{"compound": "GeSb2SeTe3", "space_group": "Imm2", "method": "DFT (PBE)", "volume [Å³/atom]": 32}
{"compound": "MoN2W", "space_group": "Pmm2", "method": "DFT (PBEsol)", "volume [Å³/atom]": 10}
{"compound": "GeHfN8Si4", "space_group": "Pm", "method": "PET-OMat-S (machine-learned potential)", "volume [Å³/atom]": 12}
{"compound": "SeTl", "space_group": "P63/mmc", "measured": "SeTl (I4/mcm): volume 28.02 Å³/atom (diffraction)", "method": "DFT (r2SCAN)", "volume [Å³/atom]": 33}